GGA-PBE gives GaLaZn (space group P6_3mc) a bulk modulus B0 of 61 GPa.

r²SCAN predicts that FeGe3La (space group I4mm) has a bulk modulus B0 of 85 GPa.

GGA-PBE gives BIrLi (space group Fddd) a bulk modulus B0 of 164 GPa.

r²SCAN gives Ni2Te2Zr7 (space group Imm2) a bulk modulus B0 of 110 GPa.

r²SCAN predicts that GeMoRu (space group Pnma) has a bulk modulus B0 of 223 GPa.

r2SCAN+rVV10 predicts that CdO6Pt3 (space group Cmmm) has a bulk modulus B0 of 227 GPa.

GGA-PBE gives AsCNb2 MAX phase a bulk modulus B0 of 206 GPa. As measured, it has a bulk modulus of 224 GPa (295 K, synchrotron X-ray diffraction in a diamond anvil cell to 41 GPa).

r²SCAN gives Hf2Nb3Co5 (space group R-3m) a bulk modulus B0 of 178 GPa.